DFT results

[DFT (PBEsol)] tetragonal MgSn4SeTe4 (space group I4mm) (remark: without LO-TO splitting): highest Γ-point phonon frequency = 196 1/cm
[TM] orthorhombic Sn3SiGe4 (space group Amm2): electronic DOS in a window of about ±0.2 eV centered on the Fermi energy = 0.070 states/eV per atom
[r2SCAN-L] cubic Ba3ZnO (space group Pm-3m): electronic DOS in a window of about ±0.2 eV centered on the Fermi energy = 1.020 states/eV per atom
[r2SCAN+rVV10] Cu2AlSi (space group Fm-3m): formation energy per atom = 0.16 eV/atom
[r2SCAN meta-GGA] monoclinic BaSr3Mg2As4 (space group Cm): mean distance between the As site and its first-shell neighbors = 2.977 Å
[r2SCAN meta-GGA] RbBrF2 (space group R-3m) (remark: without LO-TO splitting): highest Γ-point phonon frequency = 456 1/cm
[DFT (PBEsol)] Al2PBi (space group I-42d), +1.5% uniaxial strain along [001]: strain-induced change in total energy = 1.012 meV/atom, uniaxial stress (tension positive) = 0.873 GPa
[SCAN0] H4NF (space group P-43m): mean atomic volume = 5.6 Å³ per atom; vs experimental value: H4NF (P63mc): volume 10.17 Å³/atom (diffraction)
[DFT (PBEsol)] cubic Ba2TiMnO6 (space group Fm-3m) (remark: not the ground state): Poisson's ratio (Voigt–Reuss–Hill average) = 0.234, longitudinal wave velocity of the polycrystalline aggregate = 7.170 km s⁻¹, speed of sound (shear waves, polycrystal) = 4.223 km s⁻¹, Debye temperature Θ_D from the average sound velocity = 608.5 K
[B3PW91] CdBe4Te5 (space group I-4m2): calculated band gap = 2.98 eV
[HSE06 hybrid DFT] orthorhombic Y2Ni2Cu (space group Immm): Debye temperature Θ_D from the average sound velocity = 235.8 K
[r2SCAN meta-GGA] TaNiSi (space group P-62m): calculated density = 11.12 g cm⁻³, mean nearest-neighbor separation = 2.429 Å, unit cell dimension a = 6.146 Å, cell parameter along the c axis = 3.668 Å, average distance from the Ta site to its 15 nearest neighbors = 2.855 Å
[HSE06 hybrid DFT] cubic TiV3CN3 (space group Pm-3m): electronic DOS in a window of about ±0.2 eV centered on the Fermi energy = 0.535 states/eV per atom
[DFT (PBEsol)] cubic PtAg3 (space group Pm-3m): minimum optical phonon frequency ω_min at the Γ point (imaginary modes negative) = 117.6 1/cm
[TASK] tetragonal HZO (HfZrO4) (space group P-4m2), +1.5% shear deformation between [001] and [110]: calculated smallest valence-to-conduction band gap at the same k-point = 5.598 eV
[r2SCAN meta-GGA] Ta4Nb3 (space group I4/mmm): electronic DOS in a window of about ±0.2 eV centered on the Fermi energy = 1.350 states/eV per atom, G_VRH = 50.78 GPa, Young's modulus E in the Hill approximation = 139.9 GPa, elastic stiffness constant C11 = 265.5 GPa, elastic stiffness constant C12 = 150.9 GPa, elastic stiffness constant C13 = 155.8 GPa